Computed values

[DFT (r2SCAN)] AlGa3N3As [Cm]: density = 5.369 g cm⁻³, mean distance to the closest neighbouring atom = 2.011 Å, lattice parameter along the a axis = 12.48 Å, cell length b = 3.358 Å, c-axis lattice parameter = 5.830 Å, lattice angle β of the conventional cell = 116.6 deg
[hybrid DFT (HSE06)] BN [F-43m], -1% biaxial strain in the (111) plane: calculated band gap Eg = 5.91 eV; vs measured: unstrained BN (cubic, F-43m): band gap 6.0 eV
[DFT (r2SCAN)] Cu₃Ni₂Zr [P6/mmm]: ΔHf = -0.18 eV per atom
[r²SCAN+rVV10] Ca3SrNb2O9 [P-3m1]: V/N = 14.9 Å³ per atom
[r²SCAN+D3(BJ)] ZrSn2Se6 [C2/m]: V/N = 26.3 Å³ per atom
[DFT-PBEsol] Ba₂F₆Mg [I4/mmm]: total (electronic + ionic) dielectric constant = 16.3
[DFT-PBEsol] MgSSe₂TeZn₃ [Cm]: ΔHf = -0.73 eV per atom
[HSE06+D3] FI₂Y [P6₃/mmc] (remark: without LO-TO splitting): highest Γ-point phonon frequency = 301 cm-1
[DFT (r2SCAN)] CdPb4S5 [Immm]: density = 7.203 g cm⁻³, mean distance to the closest neighbouring atom = 2.852 Å, lattice parameter along the a axis = 4.116 Å, cell length b = 5.928 Å, c-axis lattice parameter = 20.81 Å, average of the 6 shortest interatomic distances from the Cd site = 2.819 Å
[DFT (LDA)] CsScS2 [R-3m]: C13 = 35.12 GPa, C33 = 129.3 GPa, C44 = 37.01 GPa, Poisson's ratio (Voigt–Reuss–Hill average) = 0.251, polycrystalline longitudinal sound velocity = 5.041 km/s, shear sound speed (polycrystalline) = 2.908 km/s
[DFT (LDA)] AlAsIn₃N₂P [P1]: V/N = 18.5 Å³ per atom
[hybrid DFT (HSE06)] CsH₅K₄ [C2/m], ε_biax = -1.5% in the (001) plane: calculated band gap Eg = 3.88 eV
[rMS-RPBEl] BaO₆PPd [P312]: DOS within ~0.2 eV of EF = 0.554 states/eV per atom
[DFT-PBEsol] AlLu₂O₆Y [R3̄]: mh* (harmonic average over directions) = 1.979 mₑ, VRH shear modulus G = 74.26 GPa, E_VRH = 190.0 GPa, C11 = 330.6 GPa, C12 = 127.4 GPa
[hybrid DFT (HSE06)] Al2ScZn [F-43m]: DOS within ~0.2 eV of EF = 0.576 states/eV per atom
[evGW0@r²SCAN] AlGa₂N₅Sc₂ [R3m], pressurized to 6 GPa: calculated band gap Eg = 1.91 eV
[DFT (LDA)] rock-salt tantalum(IV) carbide: V/N = 10.7 Å³ per atom; vs measured: volume 11.04 Å³/atom (diffraction)
[DD-r²SCANH] Cl₅Cs₂Ga [I4mm]: calculated band gap Eg = 7.18 eV
[HSE12s] germanium disulphide [Fdd2], under uniaxial strain of +0.8% in the [010] direction: calculated Eg (direct) = 3.753 eV, strain energy Es = 0.321 meV atom⁻¹, tension-positive uniaxial stress = 0.467 GPa
[HSE06+D3] Zn2SeCl2 [P-3m1], on the lattice of Zn2SCl2 (remark: without LO-TO splitting): highest Γ-point phonon frequency = 283 cm-1
[PET-OMAD-S (machine-learned potential)] MoReSi [P6̄2m] (remark: without LO-TO splitting): highest Γ-point phonon frequency = 384 cm-1
[DFT (r2SCAN)] MoNb₂Sc [Immm]: density = 7.354 g cm⁻³, mean distance to the closest neighbouring atom = 2.727 Å, lattice parameter along the a axis = 3.296 Å, cell length b = 4.837 Å, c-axis lattice parameter = 9.254 Å, average of the 14 shortest interatomic distances from the Sc site = 3.085 Å
[DD-r²SCANH] 2H-ScCuO2 [P63/mmc]: calculated band gap Eg = 4.10 eV; vs measured: ScCuO2 (phase not stated): band gap 3.5 eV
[DFT-PBEsol] AlCuIrTi [F4̄3m]: DOS within ~0.2 eV of EF = 0.830 states/eV per atom, ⟨vF⟩ = 2.754 10⁵ m/s, VRH shear modulus G = 57.33 GPa, E_VRH = 156.7 GPa, C11 = 223.4 GPa, C12 = 180.8 GPa